{"compound": "full-Heusler LiPd₂Ge", "method": "DFT (r2SCAN)", "energy of cohesion [eV per atom]": 3.99}
{"compound": "Tl₂BiP₂S₇", "space_group": "#15", "method": "vdW-DF2", "enthalpy of formation [eV per atom]": -0.43}
{"compound": "Cs₂AgSbCl₆ double perovskite", "space_group": "#225", "method": "BLYP", "calculated lowest direct bandgap [eV]": 2.37}
{"compound": "gamma-TiAl", "space_group": "#123", "method": "MS2", "volume per atom [Å3/atom]": 16.1}
{"compound": "BaAl₄Se₇", "space_group": "#7", "system": "after r2SCAN+rVV10 structural relaxation", "method": "G0W0 from r2SCAN, plus r2SCAN's shift by spin-orbit coupling", "calculated Eg [eV]": 4.11}
{"compound": "Ca3Fe2Si3O12", "space_group": "Ia-3d", "method": "revPBE+D3", "orientation-averaged shear modulus G [GPa]": 78.3, "polycrystalline Young's modulus E [GPa]": 198, "Poisson's ratio (polycrystalline average)": 0.264, "elastic stiffness constant C11 [GPa]": 254, "elastic stiffness constant C12 [GPa]": 82.9, "elastic stiffness constant C13 [GPa]": 82.9, "lab value": "shear modulus 90 GPa (andradite, garnet, single crystal, 298 K, 96 mol% andradite), C11 289 GPa (andradite, garnet, single crystal, 298 K, 96 mol% andradite), C12 92 GPa (andradite, garnet, single crystal, 298 K, 96 mol% andradite)"}
{"compound": "CaI₂", "space_group": "#164", "method": "r2SCAN+D4", "volume per atom [Å3/atom]": 41.1}
{"compound": "alpha-Dy", "method": "AM05", "orientation-averaged shear modulus G [GPa]": 26.1, "polycrystalline Young's modulus E [GPa]": 64.7, "Poisson's ratio (polycrystalline average)": 0.237, "elastic stiffness constant C11 [GPa]": 72.3, "elastic stiffness constant C12 [GPa]": 19.6, "elastic stiffness constant C13 [GPa]": 25.0, "lab value": "shear modulus 24.7 GPa (α, 298 K), Young's modulus 63.06 GPa (A3 (hcp)), Poisson's ratio 0.243 (derived from other measured elastic data), C11 74 GPa (hexagonal, single crystal, 298 K), C12 26.16 GPa (hexagonal, single crystal, 298 K), C13 21.8 GPa (hexagonal, single crystal, 298 K)"}
{"compound": "LiBH4", "space_group": "Pnma", "method": "HSE06+D3", "enthalpy of formation [eV per atom]": -0.36, "lab value": "formation enthalpy -190.8 kJ/mol (298 K)"}
{"compound": "L12 Zr₃Al", "method": "DFT (r2SCAN)", "a-axis lattice constant [Å]": 4.377, "lab value": "a = 4.372 Å (Cu3Au type)"}
{"compound": "bixbyite-type Tm₂S₃", "method": "LAK", "a-axis lattice constant [Å]": 12.596, "lab value": "a = 12.489 Å (diffraction)"}
{"compound": "rock-salt CaO", "space_group": "#225", "method": "BLYP", "a-axis lattice constant [Å]": 4.870, "lab value": "a = 4.81 Å (cubic, powder, 298 K, X-ray diffraction)"}
{"compound": "scheelite-type BaWO₄", "space_group": "#88", "method": "DFT (LDA)", "remark": "without LO-TO splitting", "highest-frequency Γ mode without LO–TO splitting [cm⁻¹]": 932, "lab value": "highest zone-centre phonon 924 cm⁻¹ (scheelite, tetragonal, powder, Raman)"}
{"compound": "Fe2TiO4", "space_group": "Imma", "method": "DFT-PBE", "enthalpy of formation [eV per atom]": -1.82, "lab value": "Fe2TiO4 (ulvospinel, Fd-3m): formation enthalpy -1497.4 kJ/mol (298.15 K)"}
{"compound": "Cu₁₂Sb₄S₁₃ tetrahedrite", "method": "BLYP", "net spin moment [μB per atom]": 0.06}
{"compound": "FeB-type YNi", "method": "B3LYP", "a-axis lattice constant [Å]": 6.990, "b lattice parameter [Å]": 4.364, "c-axis length [Å]": 5.370, "lab value": "a = 7.156, b = 4.124, c = 5.515 Å (diffraction, on the paper's own axes)"}